Q: What does DFT-PBE give for HfOS (F4̄3m, cubic)?
A: The theoretical density is 7.913 g cm⁻³, the mean nearest-neighbour distance is 2.490 angstrom, the cell length a is 5.751 angstrom and the avg. NN distance at the Hf site (8 neighbors) is 2.490 angstrom.

Task: estimate the DFT-r2SCAN result for cubic Laves phase CaPd₂ (at p = 4 GPa).
Answer: density of states within about 0.2 eV of the Fermi energy 0.493 states/eV per atom and melting point 1701 K
Experiment gives CaPd2 (Fd-3m) at ambient pressure a melting point of 1573 K.

Task: estimate the DFT-PBE result for HfTaV₂Si₄ (Pmmm, orthorhombic) (remark: doubtful: the average over energy may be far from the value at the Fermi level itself, and can even change the other way).
Answer: density of states within about 0.2 eV of the Fermi energy 0.579 states/eV per atom

Task: estimate the DFT-PBE result for TaTiRu₂ (P4/mmm, tetragonal).
Answer: density of states within about 0.2 eV of the Fermi energy 0.824 states/eV per atom and average Fermi velocity 3.076 10⁵ m/s